Computed values

At the MACE-MPA-0 (machine-learned potential) level, ZnNi₆Mn (P6̄m2, no. 187) (remark: without LO-TO splitting) shows a top zone-centre optical mode of 270 cm-1.
According to r2SCAN meta-GGA, Al₁₀Ru₂NbTaTi₂ (I4/mmm, no. 139) has an electronic DOS in a window of about ±0.4 eV centered on the Fermi energy of 0.606 states/eV per atom.
According to r²SCAN+D3(BJ), C₁₈H₈N₄Se₂ (C2/m, no. 12) (at 1 gigapascals) has a theoretical density of 2.305 g/cm^3, a mean distance to the closest neighbouring atom of 1.255 Å and a mean distance between the Se site and its first-shell neighbors of 1.869 Å.
At the vdW-DF-cx level, β-MoGe₂ (I4/mmm, no. 139) (+1.5% axial strain in the [100] direction) shows an electronic DOS in a window of about ±0.2 eV centered on the Fermi energy of 0.245 states/eV per atom, a Fermi velocity averaged over the Fermi surface of 3.839 10⁵ m/s, an E_strained − E_unstrained of 2.788 meV/atom and a σ (uniaxial, tension positive) of 3.938 GPa.
According to SevenNet-l3i5 (machine-learned potential), Sr₆SiGeO₂ (P4/mmm, no. 123) has a formation energy from the elements of -1.36 eV per atom.
At the r2SCAN meta-GGA level, HgPb₅Se₆ (C2/m, no. 12) ((001) in-plane biaxial strain of -1.5%) shows an E_strained − E_unstrained of 2.773 meV/atom and a mean in-plane stress (negative in compression) of -1.028 GPa.
According to MACE-MPA-0 (machine-learned potential), RbGaBiH (P3m1) has an atomic volume of 28.3 A^3/atom.
According to GAM, CrP₂Se₆ (R3, no. 146) ((0001) in-plane biaxial strain of +1.5%) has an electronic DOS in a window of about ±0.2 eV centered on the Fermi energy of 0.536 states/eV per atom, a spin polarization near the Fermi level of 87.67 % and a maximum site-projected spin moment of 3.079 μ_B.
At the PET-OMat-S (machine-learned potential) level, Ga₂In₅As₂Sb₅ (R3m, no. 160) shows a bulk elastic modulus of 41 GPa.
At the r2SCAN meta-GGA level, As₄GeS₈ (F4̄3m, no. 216) shows a computed band gap of 1.03 eV.
According to rVV10, C7BrF4N (Pna21) (at 3 GPa) has a mh* (harmonic average over directions) of 2.388 m_e.
At the TASK level, Mg₃BeS₂Se₂ (R3m, no. 160) ((101̄0) in-plane biaxial strain of -1.5%) shows a mh* (harmonic average over directions) of 0.730 m_e.
According to HSE06 hybrid DFT, Pb₃Ga₃Au₄ (P3m1, no. 156) has an electronic DOS in a window of about ±0.2 eV centered on the Fermi energy of 0.298 states/eV per atom.
According to HSE06 hybrid DFT, La₂MgCaO₅ (Immm, no. 71) has a computed band gap of 4.20 eV.
According to GGA-PBEsol, VTe (Cmcm) (+2% biaxial strain in the (001) plane) has a computed band gap of 0.00 eV.
When C3H3IO2 (Cmce) at ambient pressure is measured, the volume is 13.97 Å³/atom (213 K, diffraction). At the rVV10 level, C₃H₃IO₂ (Cmce, no. 64) (at 0.5 gigapascals) shows an atomic volume of 12.7 A^3/atom.
According to SCAN, Cd3SnS3Te (Amm2) has an electronic DOS in a window of about ±0.2 eV centered on the Fermi energy of 0.111 states/eV per atom.
According to r2SCAN meta-GGA, RhYH₆ (R3̄m, no. 166) (-1% axial strain in the [0001] direction) has a computed band gap of 1.49 eV.
According to SCAN, HfCl₄ (P2/c, no. 13) ((001) in-plane biaxial strain of -2%) (remark: doubtful) has a mh* (harmonic average over directions) of 1.662 m_e.
At the r²SCAN+rVV10 level, Mg₂Ge₂Se₃Te₃ (Cm, no. 8) ((001) in-plane biaxial strain of -1%) shows an a of 16.98 Å, a unit-cell parameter b of 4.030 Å, a lattice parameter c of 7.819 Å, a theoretical density of 5.064 g/cm^3, a mean distance to the closest neighbouring atom of 2.629 Å and a minimum distance from Se to its nearest neighbors of 2.535 Å.
At the r2SCAN meta-GGA level, SnHgGePAs (Pm, no. 6) shows a formation energy from the elements of 0.00 eV per atom.
At the SCAN level, TaTiRuO₆ (P4₂nm, no. 102) (remark: doubtful: the run may have ended in a false, metastable or unconverged electronic or spin state) shows an electronic DOS in a window of about ±0.4 eV centered on the Fermi energy of 0.423 states/eV per atom, a spin polarization near the Fermi level of -22.22 % and a maximum site-projected spin moment of 0.134 μ_B.
According to r2SCAN meta-GGA, TeSe (P6₃/mmc, no. 194) has an electronic DOS in a window of about ±0.2 eV centered on the Fermi energy of 0.561 states/eV per atom, a Fermi velocity averaged over the Fermi surface of 6.855 10⁵ m/s and an E − E(P1) of 280.0 meV/atom.
According to PET-MAD-S 1.6 (machine-learned potential), Al₅Ga₃N₇As (P3m1, no. 156) has a lowest ω_opt(Γ) (< 0 if imaginary) of 26.37 cm-1.
At the GGA-PBEsol level, BiCsS₂ (R3m, no. 160) shows a bulk elastic modulus of 40 GPa.
At the HSE06+D3 level, C₄H₁₀N₄O₂ (P1̄, no. 2) (at 1 gigapascals) (remark: doubtful: the cells may differ in a second way, such as a distortion that only some of them made, so their differences needn't come from the stated change) shows a computed direct band gap of 6.495 eV and a mh* (harmonic average over directions) of 7.274 m_e.
According to HSE06 hybrid DFT, SnMgKRbTe₄ (P422, no. 89) has a formation energy from the elements of -0.86 eV per atom.
At the GGA-PBEsol level, Sc4RhAu2Ga (R-3m) (at 3 GPa) shows a computed band gap of 0.00 eV.
At the GGA-PBEsol level, Ni2AuZn (P4/mmm) (at 2.5 GPa) shows an electronic DOS in a window of about ±0.2 eV centered on the Fermi energy of 0.956 states/eV per atom, a Fermi velocity averaged over the Fermi surface of 2.713 10⁵ m/s, a spin polarization near the Fermi level of -40.04 % and a maximum site-projected spin moment of 0.237 μ_B.
According to MACE-MPA-0 (machine-learned potential), CrVP (P6̄2m, no. 189) has a formation energy from the elements of -0.70 eV per atom.
According to Stillinger-Weber (force field), wurtzite CdTe (P63mc) (+3% shear strain between [0001] and [11-20]) has an E_strained − E_unstrained of 1.365 meV/atom and a shear stress component of 0.424 GPa.
At the SCAN+rVV10 level, Sb₂S₂Te (I4/mmm, no. 139) shows a formation energy from the elements of -0.02 eV per atom.